B9BaLiO15 (R-3c, no. 167) | PBE+D3 | E_form -2.55 eV atom⁻¹
B2 GaRh | r2SCAN-L | E_form -0.65 eV atom⁻¹ [expt.: formation enthalpy = -146 kJ/mol (give or take 0.024, by direct synthesis calorimetry)]
EuIrGe3 (I4mm) | DFT (PBE) | E_form -0.60 eV atom⁻¹
dicobalt boride (I4/mcm, no. 140) | PET-OMATPES (a learned potential that was trained on r2SCAN), at its own relaxed structure and not DFT's | E_form -0.19 eV atom⁻¹
double perovskite barium magnesium tungstate (Fm-3m, no. 225) | DFT (PBE) | E_form -2.74 eV atom⁻¹
indium(III) telluride (Imm2, no. 44) | hybrid DFT (HSE06) | E_form -0.44 eV atom⁻¹ [expt.: In2Te3 (F-43m): formation enthalpy = -47.4 kcal/mol (298 K, combustion calorimetry)]
orthorhombic barium orthosilicate (Pnma, no. 62) | HSE06+D3 | E_form -3.24 eV atom⁻¹ [expt.: formation enthalpy = -2297 kJ/mol (298 K, calorimetry)]
c-zirconium(IV) nitride (I-43d, no. 220) | optB88-vdW | E_form -1.75 eV atom⁻¹
zinc bromide (I41/acd, no. 142) | RPBE (remark: it relaxed far from the starting structure) | E_form -0.95 eV atom⁻¹ [expt.: formation enthalpy = -328.7 kJ/mol (298 K)]
CsErTe3Zn (Cmcm, no. 63) | revPBE+D3 | E_form -1.03 eV atom⁻¹
hcp chromium monohydride | revTPSS | E_form 0.06 eV atom⁻¹ [expt.: formation enthalpy = -6 kJ/mol (298 to 423 K)]
L12 PdCu3 (Pm-3m) | r2SCAN+D4 | E_form -0.09 eV atom⁻¹
GdVO4 (I41/amd) | r2SCAN+rVV10 | E_form -3.29 eV atom⁻¹
orthorhombic GeS (Pnma) | vdW-DF3-opt2 | E_form -0.34 eV atom⁻¹ [expt.: formation enthalpy = -0.358 eV/atom (orthorhombic)]
As2Br3Cd4 (Pa-3, no. 205) | B3LYP | E_form -0.67 eV atom⁻¹
LuPd3 (Pm-3m) | DFT (PBE) | E_form -0.87 eV atom⁻¹
defect chalcopyrite cadmium thiogallate (I-4, no. 82) | B3LYP | E_form -0.84 eV atom⁻¹
Br2Hg3Se2 (C2/m, no. 12) | revPBE (remark: it relaxed far from the starting structure) | E_form -0.29 eV atom⁻¹
EuMg2Sb2 (P-3m1, no. 164) | LAK | E_form -0.75 eV atom⁻¹
β-SrCN2 (R-3m) | vdW-DF-cx | E_form -0.92 eV atom⁻¹ [expt.: SrCN2 (phase not stated): formation enthalpy = -72.5 kcal/mol (298 K)]
AgTi2 (I4/mmm, no. 139) | DFT (r2SCAN) | E_form -0.05 eV atom⁻¹ [expt.: formation enthalpy = -6.901 kJ/mol (powder, direct synthesis calorimetry)]
Fe2MnGa (Fm-3m) | rev-vdW-DF2 | E_form -0.09 eV atom⁻¹
rock-salt scandium nitride (Fm-3m, no. 225) | DFT (PBE) | E_form -1.90 eV atom⁻¹ [expt.: formation enthalpy = -284.5 kJ/mol (single crystal, 298 K)]
galena (lead sulfide) | vdW-DF-cx | E_form -0.58 eV atom⁻¹ [expt.: formation enthalpy = -100.4 kJ/mol (298 K)]
half-Heusler lithium zinc phosphide | r2SCANh | E_form -0.68 eV atom⁻¹
Ag2Y (I4/mmm, no. 139) | MS2 | E_form -0.32 eV atom⁻¹ [expt.: formation enthalpy = -79.8 kJ/mol (high-temperature direct synthesis calorimetry)]
beta-AuTi3 | LAK | E_form -0.28 eV atom⁻¹
divanadium carbide (Pbcn, no. 60) | rev-vdW-DF2 | E_form -0.53 eV atom⁻¹ [expt.: V2C (phase not stated): formation enthalpy = -147.28 kJ/mol (298 K)]
Mn2SiO4 (Pnma) | revTPSS | E_form -2.00 eV atom⁻¹ [expt.: formation enthalpy = -1732.7 kJ/mol (olivine, 298.15 K)]
Dy4GaS9Sb (Aea2, no. 41) | DFT (PBEsol) | E_form -1.61 eV atom⁻¹
Ga2Y (P6/mmm, no. 191) | MS2 | E_form -0.73 eV atom⁻¹ [expt.: formation enthalpy = -204.3 kJ/mol (powder, high-temperature direct synthesis calorimetry)]
BiEuO9W2 (Pnma, no. 62) | BLYP | E_form -2.33 eV atom⁻¹